Simulation summary

When CsCdBr3 (P63/mmc) (+3.6% shear strain between [11-20] and [1-100]) is calculated with GGA-PBEsol (remark: without LO-TO splitting), the highest zone-center phonon frequency is 183 cm⁻¹.

When kesterite copper zinc tin sulfide (+0.8% isotropic strain within the (001) plane) is calculated with GGA-PBEsol, the volume is 19.6 Å³ per atom. Measurements on unstrained Cu2ZnSnS4 (I-4) find a volume of 20.02 Å³/atom (293 K, diffraction).

When BaSnZr2O6 (Pmm2) is calculated with r²SCAN, the volume is 14.8 Å³ per atom.

When MgZnO2 (P4/mmm) is calculated with PET-OMAD-S+D3(BJ) (machine-learned potential), the volume is 9.3 Å³ per atom.

We ran PBE+U on MnBiVO5 (P-1) and found that its lattice constant a is 5.477 Å, its lattice constant b is 7.057 Å and its lattice constant c is 7.134 Å. Experimentally, it has a = 6.912, b = 6.991, c = 5.354 Å (X-ray diffraction, on the paper's own axes).

We ran r²SCAN on CuMnO2 (P-1) (on the lattice of NaMnO2) and found that its net magnetic moment is 0.00 μB per atom.

When MnFeCo2 (P2/m) (+2.4% isotropic strain within the (010) plane) is calculated with LDA, the net magnetic moment is 2.21 μB per atom.

When dhcp aluminum (shear strain of +2.25% between the [1-100] and [11-20] directions) is calculated with EAM (force field), the lowest optical phonon at the zone centre (negative if imaginary) is 67.59 cm⁻¹.

When a free-standing 2D crystal of Al5InTe3Se3 (both in-plane lattice constants changed by +4%) is calculated with r²SCAN, the hole mass (harmonic mean over directions) is 2.625 m_e, the energy relative to the unstrained cell is 26.72 meV/atom and the mean in-plane stress, positive in tension is 2.909 N/m.

When LuFe6GaGe5 (P-6m2) is calculated with GGA-PBE, the formation energy is -0.30 eV per atom.

When La2RuAlO6 (I4/m) (-0.75% isotropic strain within the (001) plane) is calculated with GGA-PBEsol, the strain normal to the (001) plane is 0.594 %.

When Li8SiGeO8 (Amm2) (ε_[010] = +0.5%, uniaxial) is calculated with PET-MAD-S 1.6 (machine-learned potential), the volume is 9.2 Å³ per atom.